BaSr2Ti3O9 (Cmmm) by rigid-ion Morse (force field) (remark: without LO-TO splitting) => highest phonon wavenumber at q = 0 (without LO–TO splitting) 725 cm-1
rhombohedral Mg2HfSnO6 (No. 146) by DFT-PBE (remark: without LO-TO splitting) => highest phonon wavenumber at q = 0 (without LO–TO splitting) 694 cm-1
CuAu-ordered InGaSb2 (P-4m2), +2% biaxial strain in the (001) plane by PET-OMAD-S+D3(BJ) (machine-learned potential) (remark: without LO-TO splitting) => highest phonon wavenumber at q = 0 (without LO–TO splitting) 205 cm-1
HfO2 (P42/nmc), -0.8% biaxial strain in the (001) plane by DFT-PBEsol (remark: without LO-TO splitting) => highest phonon wavenumber at q = 0 (without LO–TO splitting) 691 cm-1; vs measured: unstrained HfO2 (P21/c): highest zone-centre phonon 773 cm⁻¹ (Raman scattering)
hexagonal boron arsenide (No. 194), +4.5% uniaxial strain along [11-20], other dimensions held by vdW-DF (remark: without LO-TO splitting) => highest phonon wavenumber at q = 0 (without LO–TO splitting) 729 cm-1; vs measured: unstrained BAs (zinc blende, F-43m): highest zone-centre phonon 698 cm⁻¹ (single crystal, 294 K, Raman spectroscopy)
rhombohedral ordered AlP0.5Sb0.5 (No. 160), on the lattice of Al2AsSb by DFT-PBE (remark: without LO-TO splitting) => highest phonon wavenumber at q = 0 (without LO–TO splitting) 377 cm-1
NiAs-type SnCu by DFT-PBEsol (remark: without LO-TO splitting) => highest phonon wavenumber at q = 0 (without LO–TO splitting) 249 cm-1
TaNbC2 (P-6m2), +1.6% biaxial strain in the (0001) plane by DFT (LDA) (remark: without LO-TO splitting) => highest phonon wavenumber at q = 0 (without LO–TO splitting) 714 cm-1
orthorhombic ordered Si0.5Ge0.5 (No. 25) by DFT-PBE (remark: without LO-TO splitting) => highest phonon wavenumber at q = 0 (without LO–TO splitting) 461 cm-1; vs measured: Si0.5Ge0.5 (diamond-type random alloy, Fd-3m): highest zone-centre phonon 490 cm⁻¹ (film, 300 K, Raman scattering)
monoclinic ordered In0.8Al0.2P (No. 8) by PET-MAD-S 1.6 (machine-learned potential) (remark: without LO-TO splitting) => highest phonon wavenumber at q = 0 (without LO–TO splitting) 409 cm-1
Ge2SSe (Pmn21), at 4.5 GPa by rVV10 (remark: without LO-TO splitting) => highest phonon wavenumber at q = 0 (without LO–TO splitting) 284 cm-1
rhombohedral ordered KCl0.5Br0.5 (No. 166) by SevenNet-l3i5+D3(BJ) (machine-learned potential) (remark: without LO-TO splitting) => highest phonon wavenumber at q = 0 (without LO–TO splitting) 147 cm-1
tetragonal Ba2HfO4 (No. 139), -2% uniaxial strain along [001] by DFT-PBEsol (remark: without LO-TO splitting) => highest phonon wavenumber at q = 0 (without LO–TO splitting) 578 cm-1
rhombohedral Hf5Al2C3 (No. 166) by PET-OMAD-S (machine-learned potential) (remark: without LO-TO splitting) => highest phonon wavenumber at q = 0 (without LO–TO splitting) 606 cm-1
rhombohedral silver chromium disulfide (No. 160) by DFT-PBE (remark: without LO-TO splitting) => highest phonon wavenumber at q = 0 (without LO–TO splitting) 367 cm-1
monoclinic SrCuF3 (No. 10) by DFT-PBE (remark: without LO-TO splitting) => highest phonon wavenumber at q = 0 (without LO–TO splitting) 547 cm-1